Computed values

Q: What does DFT (LDA) give for HfTaIr2 (Pm)?
A: The volume is 16.2 Å^3/atom.

Q: What does r2SCAN+SOC give for Cd2Cu (Fm-3m, cubic)?
A: The volume is 19.9 Å^3/atom.

Task: estimate the DFT-PBEsol result for GaHf3In2Ir3Mg3 (Imm2, orthorhombic).
Answer: speed of sound (shear waves, polycrystal) 2.098 km/s and elastic Debye temperature θD 273.0 K

Q: What does DFT (LDA) give for MnRhSiTi (F-43m, cubic) (remark: doubtful: the gap is so narrow that the bands may be inverted)?
A: The me* is 0.56 m₀.

Task: estimate the DFT-HSE06 result for Al4GeHfO10 (Amm2, orthorhombic) (external pressure of 10 GPa) (remark: without LO-TO splitting).
Answer: highest-frequency Γ mode without LO–TO splitting 952 cm^-1

Q: What does MACE-MPA-0+D3(BJ) (machine-learned potential) give for KLaO6Zr2 (Imm2, orthorhombic)?
A: The volume is 14.1 Å^3/atom.

Task: estimate the MACE-MPA-0 (machine-learned potential) result for Hg3S3SeZn (Pm, monoclinic).
Answer: elastic Debye temperature θD 173.2 K

Q: What does SOGGA give for AlB4N3P2 (Cm)?
A: The formation enthalpy is -0.55 eV atom⁻¹.

Task: estimate the PET-MAD-S 1.6 (machine-learned potential) result for H6In2Ra (R3m, rhombohedral).
Answer: formation enthalpy 0.13 eV atom⁻¹

Task: estimate the TASK result for ClFeNaO6 (P312, trigonal).
Answer: net spin moment 0.22 μB/atom

Q: What does r2SCAN+D3(BJ) give for silicon(IV) selenide (SiSe2) (C222, orthorhombic)?
A: The volume is 24.7 Å^3/atom.
As measured, SiSe2 (Ibam) has a volume of 28.28 Å³/atom (diffraction).

Q: What does DFT-PBEsol give for GaNbO6Pb2 (P4/mmm, tetragonal) (remark: doubtful)?
A: The me* is 0.41 m₀.

Task: estimate the DFT-r2SCAN result for Au2Pt3Rh3Zn4 (I4/mmm, tetragonal) (uniaxial [001] strain of -0.8%).
Answer: length of lattice vector a 4.225 Å, c 19.47 Å, ρ 14.81 g/cm³, avg. NN distance rNN 2.616 Å, minimum first-shell distance around Rh 2.575 Å and largest Rh–ligand distance in the first coordination shell 3.003 Å

Task: estimate the PET-MAD-S 1.6 (machine-learned potential) result for P2ScTaTi2 (I4mm, tetragonal).
Answer: compression modulus 146 GPa

Task: estimate the LDA (VWN) result for Ba2F6Pb (Immm, orthorhombic).
Answer: me* 0.94 m₀

Task: estimate the DFT-PBEsol result for LaNi4Y3 (Cm, monoclinic).
Answer: volume 19.8 Å^3/atom